Calculated properties

Within r2SCAN+rVV10, a random mixed crystal of CuAlS$_{0.75}$Te$_{1.25}$ (No. 122) is found to have an energy of formation of -0.56 eV per atom.

Within DFT-r2SCAN, the (001) tetragonal Ga$_{6}$AuCa surface (No. 123) (Ca-terminated, with Ga beneath and, on the other side, Ga-terminated, with 2 Ga beneath) is found to have a mean surface energy of 0.98 J/m² and a mean tensile surface stress averaged over directions of 1.0 N/m.

the (010) monoclinic Zn$_{6}$Ba$_{3}$Si$_{4}$TeO$_{20}$ surface (No. 12) (Zn-terminated, with 2 O beneath, from the bulk band edges) was studied in DFT-r2SCAN, where its ionization potential equals 5.42 eV.

CaGe(PO4)2 (C2/c) was studied in DFT-r2SCAN, where its energy of formation equals -2.52 eV per atom.

O$_\text{i}$ in cuprite-type Ag$_{2}$O (in equilibrium with the phases into which the crystal would decompose) was studied in r2SCAN with HSE06 band edges, where its formation energy with Fermi level at valence band top (charge +1) equals 0.72 eV, its formation energy with Fermi level at valence band top (charge 0) equals 1.08 eV, its formation energy with Fermi level at valence band top (charge -1) equals 2.20 eV and its formation energy with Fermi level at valence band top (charge -2) equals 4.27 eV.

Within DFT-HSE06, Cu$_\text{i}$ in orthorhombic Te$_{2}$SeO$_{7}$ (No. 31) is found to have a transition level above valence band (0/-1) of 2.13 eV and a transition level below conduction band (0/-1) of 2.42 eV.

Within DFT-r2SCAN, B$_\text{Be}$-H$_\text{i}$ in bromellite (BeO) is found to have a metastable transition level above valence band (+2/+1) of 4.28 eV, a metastable transition level above valence band (+1/0) of 3.03 eV, a metastable transition level above valence band (0/-1) of 7.26 eV, a metastable transition level above valence band (-1/-2) of 6.38 eV and a metastable transition level above valence band (-2/-3) of 7.88 eV.

Within DD-RSH-CAM, Al$_\text{Zn}$ in tetragonal Zn$_{4}$CdO$_{5}$ (No. 119) (site 4e at 0 0 0.39) is found to have a transition level above valence band (+1/0) of 2.89 eV and a transition level below conduction band (+1/0) of 0.02 eV.

Within r2SCAN+rVV10, the (111) surface of La2AlSb4 (P-4m2) (ending in La over Sb) is found to have a work function of 3.72 eV.

the (110) cubic AlMoFe$_{2}$ surface (No. 225) (AlMoFe2-terminated, with AlMoFe2 beneath) was studied in DFT-r2SCAN, where its moment within spheres of topmost atoms (Fe) equals 2.71 μB.

Within DFT-r2SCAN, the (110) surface of MgNb2O4 (Pbcm) (ending in Nb2O over 3 O, from the bulk band edges) is found to have an ionization potential of 3.99 eV.

O$_\text{i}$ in monoclinic Ti$_{2}$In$_{2}$O$_{7}$ (No. 12) was studied in DFT-HSE06, where its transition level above valence band (+2/+1) equals 0.96 eV, its transition level below conduction band (+2/+1) equals 3.90 eV, its transition level above valence band (+1/0) equals 1.27 eV, its transition level below conduction band (+1/0) equals 3.60 eV, its transition level above valence band (0/-2) equals 2.90 eV and its transition level below conduction band (0/-2) equals 1.96 eV.

Within r2SCAN with HSE06 band edges, P$_\text{Si}$ in 10H-SiC (No. 156) (site 1c at 2/3 1/3 0.7, in the growth that favours it most) is found to have a formation energy with Fermi level at valence band top (charge +1) of -1.37 eV and a formation energy with Fermi level at valence band top (charge 0) of 1.47 eV.

the (100) tetragonal Zr$_{3}$Te surface (No. 82) (Zr-terminated, with Te beneath) was studied in DFT-r2SCAN, where its surface energy equals 1.55 J/m².

La on Hf's site next to Y on Hf's site in HfO2 (Pca21) was studied in PBE0, where its binding energy (positive if they attract) (La_Hf(0) + Y_Hf(0) → La_Hf–Y_Hf(0)) equals 0.75 eV and its binding energy (positive if they attract) (La_Hf(-1) + Y_Hf(-1) → La_Hf–Y_Hf(-2)) equals -0.12 eV.

V$_\text{Ag}$ in stannite SnCdAg$_{2}$S$_{4}$ was studied in DFT-HSE06, where its transition level above valence band (0/-1) equals 0.09 eV and its transition level below conduction band (0/-1) equals 1.22 eV.

The (10-1) surface of Ni(VO)2(PO4)2 (P21/c) (ending in V over 2 O, from the bulk band edges) was studied in r2SCAN+U, where its ionization potential equals 5.97 eV.

Within DFT-HSE06, Cu$_\text{i}$ in Rh$_{2}$O$_{3}$(II) is found to have a transition level above valence band (+1/0) of 0.87 eV and a transition level below conduction band (+1/0) of 1.67 eV.

tetragonal Pt$_{2}$Hf$_{2}$Mg (No. 127) was studied in DFT-r2SCAN, where its volume equals 19.1 Å³ per atom.

Diffusion of the In$_\text{Zr}$-V$_\text{Zr}$ complex in rock-salt ZrN (No. 225) was studied in DFT-r2SCAN, where its migration barrier (in all three dimensions) equals 4.37 eV and its top of the highest hop in which the guest moves equals 1.74 eV.

BaBiBS4 (C2/m) was studied in DFT-r2SCAN, where its volume equals 25.6 Å³ per atom. Measurements on it find a volume of 24.76 Å³/atom (293 K, diffraction).

F on Se's site in YAgSe2 (P212121) (site 4a at 0.23 0.99 0.53) was studied in DFT-HSE06, where its transition level above valence band (+1/-1) equals 1.43 eV and its transition level below conduction band (+1/-1) equals 0.63 eV.

Within r2SCAN+rVV10 with HSE06 band edges, Si$_\text{Al}$ in chalcopyrite AlLiTe$_{2}$ (in the growth that favours it most) is found to have a formation energy with Fermi level in mid gap of 0.90 eV.

Within DFT-r2SCAN, the (10-10) hexagonal PbCuHo surface (No. 186) (terminated by half a layer of Ho, with CuPb beneath) is found to have a tensile surface stress averaged over directions of -0.2 N/m.

V$_\text{Ga}$ in orthorhombic GaTeCl (No. 58) (in the growth that favours it most) was studied in r2SCAN+rVV10 with HSE06 band edges (remark: further charges may be stable), where its formation energy with Fermi level at valence band top (charge +2) equals 1.78 eV, its formation energy with Fermi level at valence band top (charge +1) equals 1.58 eV, its formation energy with Fermi level at valence band top (charge 0) equals 2.12 eV, its formation energy with Fermi level at valence band top (charge -1) equals 3.39 eV, its formation energy with Fermi level at valence band top (charge -2) equals 5.47 eV and its formation energy with Fermi level at valence band top (charge -3) equals 7.63 eV.

V$_\text{F}$ in orthorhombic Al$_{2}$CaSr$_{5}$O$_{8}$F$_{2}$ (No. 42) was studied in r2SCAN with HSE06 band edges, where its zero phonon line (hole capture at charge 0) equals 3.49 eV, its relaxation energy (hole capture at charge 0) equals 1.14 eV, its mean phonon energy (hole capture at charge 0) equals 44 meV, its lower bound on the Huang Rhys factor (hole capture at charge 0) equals 25.7, its classical barrier to nonradiative capture (hole capture at charge 0) equals 1.22 eV and its emission peak if radiative (hole capture at charge 0) equals 2.35 eV.

orthorhombic Mn$_{3}$Sb$_{2}$O$_{4}$I$_{4}$ (No. 64) was studied in DFT-HSE06, where its computed layer band gap equals 3.01 eV.

A dilute solid solution of copper in orthorhombic GaCo$_{2}$Y$_{6}$ (No. 71) was studied in DFT-r2SCAN (remark: it replaces Ga), where its heat of solution at saturation equals -0.12 eV and its change of volume equals -3.4 Å³ per solute atom.

Within r2SCAN with HSE06 band edges, V$_\text{W}$ in triclinic WLi$_{4}$O$_{5}$ (No. 2) is found to have a transition level above valence band (-1/-2) of 2.94 eV, a transition level below conduction band (-1/-2) of 2.12 eV, a transition level above valence band (-2/-4) of 3.52 eV, a transition level below conduction band (-2/-4) of 1.54 eV, a transition level above valence band (-5/-6) of 4.33 eV and a transition level below conduction band (-5/-6) of 0.73 eV.

Within DFT-r2SCAN, the (001) surface of BaNb2O6 (C2221) (ending in Ba2O2 over 3 O, from the bulk band edges) is found to have an electron affinity of 1.67 eV.

Within r2SCAN with HSE06 band edges, F on O's site in clinopyroxene CaZnGe2O6 (C2/c) (site 8f at 0.14 0.26 0.66) is found to have a unpaired electrons (charge +1) of 0.00, a unpaired electrons (charge 0) of 1 and a unpaired electrons (charge -1) of 0.00.

V$_\text{Mg}$ in trigonal Mg$_{2}$CaN$_{2}$ (No. 164) was studied in r2SCAN with HSE06 band edges, where its zero phonon line (electron capture at charge -1) equals 2.15 eV, its relaxation energy (electron capture at charge -1) equals 0.59 eV, its mean phonon energy (electron capture at charge -1) equals 53 meV, its lower bound on the Huang Rhys factor (electron capture at charge -1) equals 11.1, its classical barrier to nonradiative capture (electron capture at charge -1) equals 1.04 eV and its emission peak if radiative (electron capture at charge -1) equals 1.57 eV.